At the HSE level, CuGaSeTe in I2₁2₁2₁, no. 24 shows a calculated band-gap energy of 1.26 eV. As measured, CuGaSeTe (I-42d) has a band gap of 1.4 eV (film, optical transmittance and reflectance).
At the GFN1-xTB (tight binding) level, SnSi3CGe3 in Cm (+2% uniaxial strain along [100], other dimensions held) (remark: doubtful: the gap is so narrow that the bands may be crossed or inverted) shows a calculated minimum direct energy gap of 0.252 eV.
According to GGA-PBE, InAlSbAs in Pmm2 (on the lattice of InGaSbAs) (remark: doubtful: the gap is so narrow that the bands may be crossed or inverted) has a calculated minimum direct energy gap of 0.023 eV.
According to r²SCAN, B1 calcium sulfide (+1.5% biaxial strain in the (001) plane) (remark: doubtful) has an electron effective mass m* of 0.44 m0.